Lattice constant c: calculated and measured

Sc2Ni2Sn (P4/mbm): calculated: LDA 3.247 Å; PBE 3.403 Å; PBEsol 3.356 Å | measured: 3.38 Å (diffraction)
CeSeH (P63/mmc): calculated: PBEsol 7.748 Å | measured: 7.948 Å
CsTbS2 (P63/mmc): calculated: PBEsol 15.8 Å | measured: 15.989 Å
SmTlSe2 (R-3m): calculated: PBEsol 22.21 Å | measured: 23.1 Å (α-NaFeO2 type)
EuIr2Si2 (I4/mmm): calculated: PBE0 10.28 Å; r2SCAN 10.16 Å; HSE06 10.28 Å | measured: 10.108 Å (diffraction); 10.111 Å (300 K, synchrotron powder diffraction)
NaO4I (I41/a): calculated: LDA 11.36 Å | measured: 11.954 Å (tetragonal); 11.947 Å (scheelite type, single crystal, X-ray diffraction)
Li2GeF6 (P321): calculated: r2SCAN 4.568 Å | measured: 4.62 Å (diffraction)
KSmS2 (R-3m): calculated: PBEsol 21.57 Å | measured: 21.76 Å (α-NaFeO2 type, X-ray diffraction); 21.888 Å (293 K, diffraction)
GdCl3 (P63/m): calculated: PBEsol 4.045 Å; PBE 4.056 Å | measured: 4.105 Å (Y(OH)3 type, 298 K)
Ca3BN3 (P4/mmm): calculated: PBE 8.169 Å; r2SCAN 8.107 Å; PBEsol 8.061 Å | measured: 8.214 Å (diffraction)
2H β-GaSe: calculated: rVV10 16.2 Å; PBE+D3(BJ) 15.96 Å; rev-vdW-DF2 16.1 Å | measured: 15.919 Å (β, hexagonal)
KSbP2O8 (R-3): calculated: r2SCAN 25.45 Å; PBE 26.17 Å | measured: 25.409 Å